Simulation summary

At the r2SCAN meta-GGA level, orthorhombic LaNi₂Sc in Amm2 shows a cell volume per atom of 19.3 A^3/atom.
According to r2SCAN meta-GGA, rhombohedral BBe₂F₂FrO₃ in R32 (-2% equibiaxial strain in (0001)) has a cell volume per atom of 13.8 A^3/atom.
At the HSE06 hybrid DFT level, tetragonal Cd₂GeSb₄Si in I-4 shows a cell volume per atom of 30.9 A^3/atom.
According to HSE06 hybrid DFT, Ti2Cr in Cmcm (at 4 GPa) has a cell volume per atom of 14.7 A^3/atom.
At the SevenNet-l3i5+D3(BJ) (machine-learned potential) level, monoclinic S₂Se₄TeZn₇ in Cm shows a cell volume per atom of 22.5 A^3/atom.
At the GGA-PBEsol level, trigonal In₃Pd₂ in P-3m1 (-1% [11-20] uniaxial strain) shows a cell volume per atom of 19.6 A^3/atom.
According to HSE06 hybrid DFT, Ba3InN in Pm-3m has a cell volume per atom of 35.0 A^3/atom.
At the r2SCAN+SOC level, tetragonal AgGa₂LiTe₄ in I-4 shows a cell volume per atom of 30.4 A^3/atom.
According to r2SCAN meta-GGA, Hf2TaNbC4 in I4/mmm has a cell volume per atom of 11.8 A^3/atom.
At the r2SCAN meta-GGA level, La2ScSi2 in Immm shows a cell volume per atom of 25.8 A^3/atom.
According to r2SCAN meta-GGA, Li3Lu2ScS6 in P-31m has a cell volume per atom of 19.1 A^3/atom.
According to GGA-PBEsol, AlN has a cell volume per atom of 10.5 A^3/atom. When AlN (P63mc) is measured, the volume is 10.43 Å³/atom (diffraction).
At the GGA-PBEsol level, cubic Nb₄Rh₄SbSn₃ in P-43m shows a cell volume per atom of 19.2 A^3/atom.
According to GGA-PBEsol, tetragonal CSi in P4₂/mnm (-0.8% equibiaxial strain in (001)) has a cell volume per atom of 10.6 A^3/atom. In the lab, unstrained CSi (24-layer polytype, R3m) shows a volume of 10.37 Å³/atom (diffraction).
According to rVV10, orthorhombic NiGe in Pnma has a cell volume per atom of 14.1 A^3/atom. Experiment gives NiGe (Pnma) a volume of 13.40 Å³/atom (diffraction).
At the HSE06+D3(BJ) level, monoclinic C₂Cl₄S₂ in P2₁/c shows a cell volume per atom of 22.1 A^3/atom.
According to MS-B86bl, tetragonal AuCu₄ in I4/m has a cell volume per atom of 12.6 A^3/atom.
At the MS1 level, tetragonal CuGe₂Ta in P4/mmm shows a cell volume per atom of 14.9 A^3/atom.
At the GGA-PBEsol level, orthorhombic Ca₂SSe₂Sn in Imm2 (+1.5% equibiaxial strain in (001)) shows a cell volume per atom of 25.5 A^3/atom.
According to r2SCAN meta-GGA, Al3P2As in P3m1 (at 2 GPa) has a cell volume per atom of 20.8 A^3/atom.
At the MACE-MPA-0 (machine-learned potential) level, rhombohedral Bi₂CaO₆Sn in R3 (+0.5% [11-20] uniaxial strain) shows a cell volume per atom of 15.3 A^3/atom.
At the MS2 level, hexagonal AsBeNa in P6₃/mmc shows a cell volume per atom of 18.6 A^3/atom. Measurements on it find a volume of 18.85 Å³/atom (diffraction).
According to r2SCAN+D3(BJ), monoclinic Pt₃S₂Se₃Te in Cm (-1% [010] uniaxial strain) has a cell volume per atom of 21.1 A^3/atom.
According to GGA-PBEsol, M'-LuTaO4 in P2/c (-2.4% biaxial strain in the (100) plane) has a cell volume per atom of 11.3 A^3/atom. Measurements on unstrained LuTaO4 (P2/c) find a volume of 11.92 Å³/atom (diffraction).